With r²SCAN+rVV10, we obtain for AlPO4 in Cmcm a volume per atom of 9.6 Å3/atom. As measured, AlPO4 (P3221) has a volume of 12.88 Å³/atom (298 K, diffraction). Calculations on the (001) surface of GeNb2Te4 in P2_1/c, #14 with r²SCAN+D4 yield a VBM depth below vacuum of 4.58 eV. With r²SCAN+rVV10, we obtain for the (120) surface of wurtz-stannite AgCd2GaS4 an E_surf of 0.52 J/m². With r²SCAN, we obtain for the (111) surface of SrCa7Zn8O16 in Cm, #8 an E_surf of 1.14 J/m². With r²SCAN, we obtain for the (10-11) surface of Sn16TeS31 in R3m, #160 an E_surf of 0.37 J/m². Calculations on α-La2S3 with r²SCAN yield a clamped-ion dielectric permittivity ε(∞) of 6.89. In experiments on La2S3 (γ, Th3P4-defect structure, I-43d), the electronic permittivity is 7. With the study of a defect (r²SCAN+rVV10, against HSE06's band edges), we obtain for Mg in an interstitial position (Mg_i) in Bi2Te3 in C2/m, #12 a ΔH_f of the defect at E_F = E_VBM + E_g/2 in its most favorable growth limit of 1.18 eV and an energy to form the interstitial from its elemental reservoir at a mid-gap Fermi level of -1.42 eV. Calculations on the (001) surface of Ta2CN in P4/mmm, #123 with r²SCAN (remark: on the TaN side of (001), N next to Ta, H to N) yield an adsorption energy ΔE_ads of NH3 dissociated into neighboring fragments, calculated with r2SCAN of -0.11 eV. Calculations on Ca3Ni4Ga4 in I-43m with r²SCAN yield a heat of formation of -0.51 eV atom⁻¹. With r²SCAN, we obtain for a neutral missing Zn atom (VZn) in ZnSiAsP in Cc, #9 (zinc chemical potential at its upper limit) an energy of formation of 3.00 eV. Calculations on a neutral missing La atom (VLa) in LiLaBi2 in P4/nmm, #129 (lanthanum chemical potential at its upper limit) with r²SCANh yield an energy of formation of 5.55 eV. With r²SCAN+rVV10, we obtain for TlGaTe2 in I4/mcm, #140 a heat of formation of -0.04 eV atom⁻¹. With r²SCAN, we obtain for the (100) surface of Ba2La2O5 in Pnma, #62 an E_surf of 0.76 J/m². Calculations on the (10-17) surface of NiRh3Cd2 in R-3m, #166 (non-spin-polarized) with r²SCAN yield an E_vac − E_F of 4.40 eV. With r²SCAN, we obtain for ScTi15N8 in Imm2 a bulk modulus of 210 GPa. Calculations on Ca4Zr4Ge7O24(CO4) in P1, #1 with r²SCAN yield a volume per atom of 13.0 Å3/atom.